Calculated properties

KAlGeO<sub>4</sub> [P31c] was studied in rSCAN, where its formation energy equals -2.49 eV per atom. Within GW (G₀W₀@LDA), InGa<sub>2</sub>P<sub>3</sub> [P3m1] is found to have a calculated smallest direct gap of 1.355 eV. Within GW (G₀W₀@PBE), cubic SrCl<sub>2</sub> (ε<sub>biax</sub> = +2% in the (001) plane, all other strains zero) is found to have a calculated smallest direct gap of 7.767 eV. When unstrained SrCl2 (Fm-3m) is measured, the band gap is 7.5 eV (Cl K and L2). Ga7AlP8 [P3m1] (-3% biaxial strain in the (0001) plane) was studied in DFT (PBEsol), where its lattice constant a equals 3.720 Å, its lattice constant c equals 25.60 Å, its density equals 4.129 g/cm³, its mean distance to the nearest neighbour equals 2.309 Å, its shortest distance from P to its first shell of neighbours equals 2.308 Å and its longest distance from P to its first shell of neighbours equals 2.366 Å. Within r2SCAN meta-GGA, Lu<sub>2</sub>Si<sub>2</sub>O<sub>7</sub> [P2<sub>1</sub>/m] is found to have a formation energy of -3.47 eV per atom. Ba<sub>2</sub>FeNbO<sub>6</sub> [P4/mmm] ((001) in-plane biaxial strain of +0.75%) was studied in DFT (PBE), where its net magnetic moment equals 0.42 μB per atom. Within WC, SnGeO<sub>4</sub> [Cmmm] is found to have a hole mass (harmonic mean over directions) of 1.424 m_e. Within LAK, Pd3Cu3Sn2 [R-3m] (at 16 GPa) is found to have a density of states within about 0.2 eV of the Fermi level of 0.247 states/eV per atom. TaWMo<sub>2</sub>Se<sub>8</sub> [P-6m2] was studied in rVV10, where its density of states within about 0.4 eV of the Fermi level equals 0.200 states/eV per atom. In<sub>8</sub>P<sub>7</sub>As [Cm] was studied in PET-OMAD-S (machine-learned potential), where its volume equals 25.9 Å³ per atom. Within PET-OMat-S (machine-learned potential), Mn3Co2NiGe6 [Cmmm] is found to have a lowest optical phonon at the zone centre (negative if imaginary) of -79.18 cm⁻¹. W<sub>2</sub>MoO<sub>9</sub> [P-3m1] ((11-20) in-plane biaxial strain of +2.4%) was studied in r2SCAN meta-GGA (remark: doubtful), where its mean electron effective mass equals 0.24 electron masses. Sb<sub>2</sub>RuCoO<sub>6</sub> [P4mm] (under an applied pressure of 2 GPa) was studied in LDA+U, where its net magnetic moment equals 0.34 μB per atom. VTaO<sub>4</sub> [Cmc2<sub>1</sub>] (under an applied pressure of 5 GPa) was studied in DFT (PBEsol), where its volume equals 10.9 Å³ per atom. Within DFT (PBEsol), Ge3Si3N8 [Pm] (+1.6% biaxial strain in the (010) plane) is found to have a calculated smallest direct gap of 2.965 eV. Bi6Te5Se [P3m1] was studied in PBE+D3(BJ), where its volume equals 32.9 Å³ per atom.